Computed values

Formula	Symmetry	System	Functional	Remark	Result	experiment
weissbergite (thallium antimony disulfide)	P-1	-	HSEsol	-	E_form -0.35 eV/atom	-
rhombohedral cadmium dichloride (CdCl2)	R-3m	-	r2SCAN+rVV10, harmonic	without LO-TO splitting	ω_max(Γ) 233 cm-1	-
B1 calcium monosulfide	-	structure from r2SCAN relaxation	r2SCAN with independent particles and G0W0's gap, at 589 nm	-	refractive index 2.07; birefringence magnitude 0.000	-
spinel cadmium thiochromite	-	-	B3LYP	-	calculated lowest direct bandgap 2.44 eV	-
erlichmanite (osmium(IV) sulfide)	-	-	HSE06, corrected for spin-orbit coupling	-	calculated band-gap energy 0.98 eV	optical gap 2.0 eV (pyrite, polycrystal)
Cs2SO4	Pnma	-	revPBE+D3	the highest of several in any direction	νLO(Γ) 1099 cm-1	-
monoclinic tantalum(IV) chloride (TaCl4)	C2/m	-	r2SCAN0	-	lattice parameter a 12.265 angstrom; unit cell dimension b 6.758 angstrom; c 8.423 angstrom; angle between the a and c axes 131.33 degrees	a = 11.898, b = 6.775, c = 8.145 Å (diffraction cell quoted from ICSD 402406, on the paper's own axes)
spinel cobalt(II) chromite	Fd-3m	-	PBE+U	-	atomic volume 10.7 Å³/atom	volume 10.34 Å³/atom (diffraction)
rock salt uranium(II) oxide	-	-	SCAN	-	atomic volume 14.0 Å³/atom	volume 14.89 Å³/atom (diffraction)
BaYb2CuO5	Pnma	-	r2SCANh	-	lattice parameter a 12.009 angstrom; unit cell dimension b 5.592 angstrom; c 7.055 angstrom	a = 12.065, b = 5.615, c = 7.057 Å (diffraction, on the paper's own axes)
D-type dierbium trisulfide	-	-	vdW-DF-cx	-	lattice parameter a 10.027 angstrom; unit cell dimension b 3.933 angstrom; c 17.322 angstrom; angle between the a and c axes 98.69 degrees	-
zinc blende gallium mononitride	-	-	r2SCAN+D3	-	E_form -0.69 eV/atom	GaN (P63mc): formation enthalpy -130 kJ/mol (a quantity whose measured values have been debated)